First-principles data

Compound & Space group & System & Functional & Remark & Result & experiment \\
\hline
Cd5S3Se2 & I-4m2 & - & LDA & - & cell volume per atom 24.9 A^3/atom & - \\
Zn-Y-Sc-Al compound ZnYScAl & F-43m & - & r2SCAN & - & λ 0.250; mean free path of electrons at 300 K 6.573 nm & - \\
MgZrN2 (magnesium zirconium nitride) & R-3m & under 10 GPa pressure & PBEsol & - & cell volume per atom 10.8 A^3/atom & - \\
YRuPO & P4/nmm & - & r2SCAN & - & calculated band gap 0.00 eV & - \\
TlCl2Br & Cm & - & HSE06+D3 & - & cell volume per atom 30.9 A^3/atom & - \\
La2LiZnSi2 (lanthanum lithium zinc silicide) & P-6m2 & cell parameters taken from La2CuZnSi2 & HSE06 & - & average DOS within approximately ±0.2 eV of the Fermi level 0.529 states/eV per atom & - \\
TiSi2C3 & P3m1 & - & MS1 & - & heat of formation -0.13 eV atom⁻¹ & - \\
HfZrTa2V4Ge4 & I4mm & - & rSCAN & - & average DOS within approximately ±0.4 eV of the Fermi level 0.449 states/eV per atom & - \\
KNbSe3 (potassium niobium selenide) & R-3 & - & PBEsol & - & hole conductivity effective mass (directional harmonic mean) 0.484 m_e; polycrystalline shear modulus in the Voigt-Reuss-Hill approximation 10.12 GPa; Hill Young's modulus EH 26.21 GPa; elastic modulus C11 59.58 GPa; elastic modulus C12 29.92 GPa & - \\
Cu2SiS3 & Cmc21 & +2% [100] uniaxial strain, lateral dimensions fixed & PBEsol & - & lowest zone-center optical phonon frequency (negative if imaginary) 66.60 cm-1; orientationally averaged electronic relative permittivity εr,∞ 9.120; mean long-wavelength refractive index 3.020 & - \\
La-Lu-Ni compound La2LuNi2 & Cmmm & - & HSE06 & - & cell volume per atom 24.7 A^3/atom & - \\
Ta-Mn compound TaMn & Pm-3m & - & r2SCAN & - & cell volume per atom 14.2 A^3/atom & - \\
AgCuGa2SeSTe2 & P1 & - & HSE06 & - & volumetric mass density 5.527 g/cc; mean nearest-neighbour distance 2.445 angstrom; a-axis length 5.884 angstrom; b-axis length 6.040 angstrom; c-axis lattice parameter 7.083 angstrom; mean interatomic distance between selenium and its 4 nearest neighbouring atoms 2.543 angstrom & - \\
ScMn3Pb2 & P-3m1 & - & PBEsol+SOC & not the ground state & average DOS within approximately ±0.4 eV of the Fermi level 0.925 states/eV per atom; max. atomic spin moment ms 2.258 Bohr magnetons; maximum absolute m_orb over all atomic sites 0.025 Bohr magnetons & - \\
Zn4CuSi & P4/mmm & - & AM05 & - & cell volume per atom 15.6 A^3/atom & - \\
Ti-Ir-Co compound Ti3IrCo2 & P4/mmm & - & PBEsol+SOC & - & magnetic moment 0.22 Bohr magnetons per atom & - \\
Sn2GeSi7 & Imm2 & - & PBEsol & - & elastic Debye temperature θD 414.9 K & - \\
YPt3P & P4mm & - & rSCAN & - & average DOS within approximately ±0.2 eV of the Fermi level 0.448 states/eV per atom & - \\
B1 AlN & - & +1.2% biaxial strain parallel to (001) & SCAN+rVV10 & - & cell volume per atom 8.3 A^3/atom & unstrained AlN (P63mc): volume = 10.43 Å³/atom (diffraction) \\
Mg2SnZn2Te5 & Imm2 & - & LDA & - & CBM effective mass 0.61 m_e & - \\
Li-Y-Au-Tl compound LiYAuTl & F-43m & - & r2SCAN & doubtful: the gap is so narrow that the bands may be crossed or inverted & calculated Eg^dir 1.046 eV & - \\
CdMg3S2Te2 & Pm & (001) plane strained biaxially by +1.5%, remaining dimensions unchanged & PBEsol & - & E(ε) − E(0) 3.859 meV atom⁻¹; average in-plane stress (σxx + σyy)/2 (tensile > 0) 1.428 GPa & - \\
Sn3C & Imm2 & - & PET-OMat-S (machine-learned potential) & - & heat of formation 0.47 eV atom⁻¹ & - \\
Ca2SbI & R-3m & - & LDA & - & lowest zone-center optical phonon frequency (negative if imaginary) 57.40 cm-1 & - \\
ScZnGaGe (scandium zinc gallium germanide) & Pmmm & - & mBEEF & - & average DOS within approximately ±0.2 eV of the Fermi level 0.394 states/eV per atom; ⟨vF⟩ 6.750 10⁵ m/s & - \\
CdSn3Se4 & P4/mmm & +3% shear strain between [100] and [001] & HSE03 & - & average DOS within approximately ±0.2 eV of the Fermi level 0.059 states/eV per atom; E(ε) − E(0) 1.350 meV atom⁻¹; σ_shear 0.543 GPa & - \\
MnBiSbO6 & P312 & - & LDA & - & magnetic moment 0.34 Bohr magnetons per atom & - \\
CdHgZnS3 (cadmium mercury zinc sulfide) & P3m1 & - & PBEsol & - & elastic Debye temperature θD 219.7 K & - \\
Sr2MgH6 & P-3m1 & - & r2SCAN & - & heat of formation -0.54 eV atom⁻¹ & - \\
CaLaSi2 (calcium lanthanum silicide) & Amm2 & - & HSE12 & - & calculated band gap 0.00 eV & - \\
Ba-Rh-Cu compound BaRhCu2 & R-3m & - & PBEsol & - & elastic modulus C13 19.22 GPa; elastic modulus C33 108.9 GPa; elastic modulus C44 8.83 GPa; orientationally averaged unscreened plasma frequency 4.016 eV; in-plane Drude plasma frequency 4.586 eV; bare c-axis plasma frequency ωp,c 2.516 eV & - \\
MgCd2S2Te & P3m1 & under 6 GPa pressure & GW (G0W0 from PBE) & - & calculated Eg^dir 0.800 eV & - \\